Simulation summary

PET-MAD-S 1.6+D3(BJ) (machine-learned potential) run on CuAu-ordered GaAlN2, +2% (001) biaxial strain, out-of-plane dimension fixed (remark: without LO-TO splitting) finished: highest phonon wavenumber at q = 0 (without LO–TO splitting) = 670 cm^-1
SevenNet-l3i5 (machine-learned potential) run on In2NiTa (I4/mmm) (remark: without LO-TO splitting) finished: highest phonon wavenumber at q = 0 (without LO–TO splitting) = 172 cm^-1
GGA-PBEsol run on ZnCuO2 (P3m1) (remark: without LO-TO splitting) finished: highest phonon wavenumber at q = 0 (without LO–TO splitting) = 486 cm^-1
Stillinger-Weber (force field) run on Zn3SeTe2 (Cmc21) (remark: without LO-TO splitting) finished: highest phonon wavenumber at q = 0 (without LO–TO splitting) = 312 cm^-1
LDA run on ZrHfI4Cl4 (P2) (remark: without LO-TO splitting) finished: highest phonon wavenumber at q = 0 (without LO–TO splitting) = 374 cm^-1
rigid-ion Morse (force field) run on SnZrSrBaO6 (Pmmm) (remark: without LO-TO splitting) finished: highest phonon wavenumber at q = 0 (without LO–TO splitting) = 877 cm^-1
GGA-PBE run on ferroelectric LN (R3c), uniaxially strained by +2.4% along [11-20] (remark: without LO-TO splitting) finished: highest phonon wavenumber at q = 0 (without LO–TO splitting) = 855 cm^-1; vs experiment: unstrained LiNbO3 (R-3): highest zone-centre phonon 738 cm⁻¹ (powder, Raman scattering)
GGA-PBEsol run on hcp Pd (P63/mmc) (remark: without LO-TO splitting) finished: highest phonon wavenumber at q = 0 (without LO–TO splitting) = 224 cm^-1
MACE-MPA-0 (machine-learned potential) run on MoNbN2 (P-6m2) (remark: without LO-TO splitting) finished: highest phonon wavenumber at q = 0 (without LO–TO splitting) = 550 cm^-1
PET-OMat-S (machine-learned potential) run on LaYO3 (lanthanum yttrium oxide) (P3m1), P = 2.5 GPa (remark: without LO-TO splitting) finished: highest phonon wavenumber at q = 0 (without LO–TO splitting) = 488 cm^-1
GGA-PBEsol run on CuO (copper(II) oxide) (P42/mmc) (remark: without LO-TO splitting) finished: highest phonon wavenumber at q = 0 (without LO–TO splitting) = 539 cm^-1; vs experiment: CuO (monoclinic tenorite, C2/c): highest zone-centre phonon 633.5 cm⁻¹ (powder, in situ Raman)
PBEsol+D3 run on trigonal tellurium, uniaxially strained by -0.8% along [11-20] (remark: without LO-TO splitting) finished: highest phonon wavenumber at q = 0 (without LO–TO splitting) = 130 cm^-1; vs experiment: unstrained Te (P3221): highest zone-centre phonon 142 cm⁻¹ (Raman)
PET-OMAD-S (machine-learned potential) run on Li2SbNbO6 (R-3) (remark: without LO-TO splitting) finished: highest phonon wavenumber at q = 0 (without LO–TO splitting) = 817 cm^-1
GGA-PBEsol run on Sn3Ge4Si3 (R3m) (remark: without LO-TO splitting) finished: highest phonon wavenumber at q = 0 (without LO–TO splitting) = 371 cm^-1
rigid-ion Morse (force field) run on cubic strontium titanium oxide (Pm-3m), uniaxially strained by +1% along [111] (remark: without LO-TO splitting) finished: highest phonon wavenumber at q = 0 (without LO–TO splitting) = 693 cm^-1; vs experiment: unstrained SrTiO3 (cubic perovskite, Pm-3m): highest zone-centre phonon 546 cm⁻¹ (earlier experimental reports)
GGA-PBE run on YN (yttrium mononitride) (Fm-3m), lattice parameters set to InN values (remark: without LO-TO splitting) finished: highest phonon wavenumber at q = 0 (without LO–TO splitting) = 262 cm^-1